formula; space group; system; functional; remark; result; experiment
LaFeSi2; Cmcm; Ge substituting for Si (5-fold site), 1 in 16; PBEsol; -; density of states within about 0.4 eV of the Fermi level 0.638 states/eV per atom; -
ScFe₄Al₈; I4/mmm, no. 139; -; GAM; -; "density of states within about 0.4 eV of the Fermi level 0.565 states/eV per atom; spin polarisation near the Fermi level -36.08 %; largest spin moment on one atom 1.910 μB"; ordered moment = 1.23 μB (single crystal, for Fe, 8 K, single-crystal neutron diffraction)
RhCo₈S₈; I4/mmm, no. 139; P on the S site (P_S) (5-fold site), 1 in every 16 substituted; TM; -; density of states within about 0.4 eV of the Fermi level 0.512 states/eV per atom; -
Hf₄NbCN₄; Cm, no. 8; neutral N-site vacancy (V_N) (site 4 of 4), calculated in a cell of 30 atoms; optB88-vdW; -; density of states within about 0.4 eV of the Fermi level 0.333 states/eV per atom; -
LaPtCu4; F-43m; neutral La vacancy, 24-atom cell; PBEsol; -; density of states within about 0.4 eV of the Fermi level 0.407 states/eV per atom; -
TiAu2Sn; P4/mmm; neutral Ti-on-Au antisite, 32-atom cell; r²SCAN; -; density of states within about 0.4 eV of the Fermi level 0.679 states/eV per atom; -
Sr₄AuZn₃; Pmm2, no. 25; Pd on the Au site (Pd_Au), 1 in every 4 substituted; HSE03; -; density of states within about 0.4 eV of the Fermi level 0.682 states/eV per atom; -
La₃Cu₈Zn; P3m1, no. 156; neutral Zn-on-Cu antisite (Zn_Cu) (next to 6 Cu, 5 La and 1 Zn), calculated in a cell of 36 atoms; r²SCAN+SOC; -; density of states within about 0.4 eV of the Fermi level 0.534 states/eV per atom; -
Y₂TaPt₄Ge₃; C222, no. 21; -; HSE12s; -; density of states within about 0.4 eV of the Fermi level 0.440 states/eV per atom; -
YPdAs₂; C2/m, no. 12; neutral interstitial H (Hᵢ), calculated in a cell of 32 atoms; LDA; doubtful: the cells may differ in a second way, such as a distortion that only some of them made, so their differences needn't come from the stated change; density of states within about 0.4 eV of the Fermi level 0.561 states/eV per atom; -
Ca₃Pt₄Si₂; C2/m, no. 12; -; r²SCAN; -; density of states within about 0.4 eV of the Fermi level 0.454 states/eV per atom; -
CaRhCoP₂; I-4m2, no. 119; neutral P-on-Rh antisite (P_Rh), calculated in a cell of 25 atoms; r²SCAN; -; "density of states within about 0.4 eV of the Fermi level 0.422 states/eV per atom; spin polarisation near the Fermi level 3.83 %; net spin moment of the cell 5.256 μB; largest spin moment on one atom 1.129 μB"; -
Nb5Te4; I4/m; Al substituting for Nb (7-fold site), 6.67% Al; HSE06; doubtful: the cells may differ in a second way, such as a distortion that only some of them made, so their differences needn't come from the stated change; density of states within about 0.4 eV of the Fermi level 0.352 states/eV per atom; -
CoCuIn₃; P3m1, no. 156; Sn on the In site (Sn_In) (next to 3 Co and 3 Cu), 1 in every 18 substituted; r²SCAN; -; density of states within about 0.4 eV of the Fermi level 0.387 states/eV per atom; -
Pt₂B; P6₃/mmc, no. 194; -; r²SCAN; -; density of states within about 0.4 eV of the Fermi level 0.487 states/eV per atom; -
VCrPd14; P4/mmm; -; TASK; -; "density of states within about 0.4 eV of the Fermi level 1.100 states/eV per atom; spin polarisation near the Fermi level 38.64 %; largest spin moment on one atom 3.667 μB"; -
Ca₃La₅Se₈; R-3m, no. 166; neutral Ca-on-Se antisite (Ca_Se) (next to 3 Ca and 3 La), calculated in a cell of 32 atoms; PBEsol+D3(BJ); -; density of states within about 0.4 eV of the Fermi level 0.531 states/eV per atom; -
RuCu4Al5; Cm; neutral Cu-on-Al antisite (next to 3 Al, 7 Cu and 1 Ru), 30-atom cell; r²SCAN; -; density of states within about 0.4 eV of the Fermi level 0.335 states/eV per atom; -
Ba₂MgAl₃Ge₄; P-4m2, no. 115; neutral Al-site vacancy (V_Al) (4-fold site), calculated in a cell of 30 atoms; LDA; -; density of states within about 0.4 eV of the Fermi level 0.218 states/eV per atom; -
Mg₈SbAs₃N₂; Amm2, no. 38; -; r²SCAN+D4; -; density of states within about 0.4 eV of the Fermi level 0.430 states/eV per atom; -
delafossite PdCoO2; R-3m; Pt substituting for Pd, 25% Pt; HSE06; -; density of states within about 0.4 eV of the Fermi level 0.077 states/eV per atom; -
TaNb₆Pd; I4/mmm, no. 139; neutral Pd-on-Ta antisite (Pd_Ta), calculated in a cell of 32 atoms; r²SCAN; -; density of states within about 0.4 eV of the Fermi level 0.894 states/eV per atom; -
IrSn; P-3m1, no. 164; Pt on the Ir site (Pt_Ir), 1 in every 18 substituted; PBEsol; -; density of states within about 0.4 eV of the Fermi level 0.429 states/eV per atom; -
D03 Fe₃Ga; Fm-3m, no. 225; Pt on the Fe site (Pt_Fe) (next to 4 Fe and 4 Ga), 1 in every 24 substituted; r²SCAN; doubtful: the average over energy may be far from the value at the Fermi level itself, and can even change the other way; density of states within about 0.4 eV of the Fermi level 0.676 states/eV per atom; -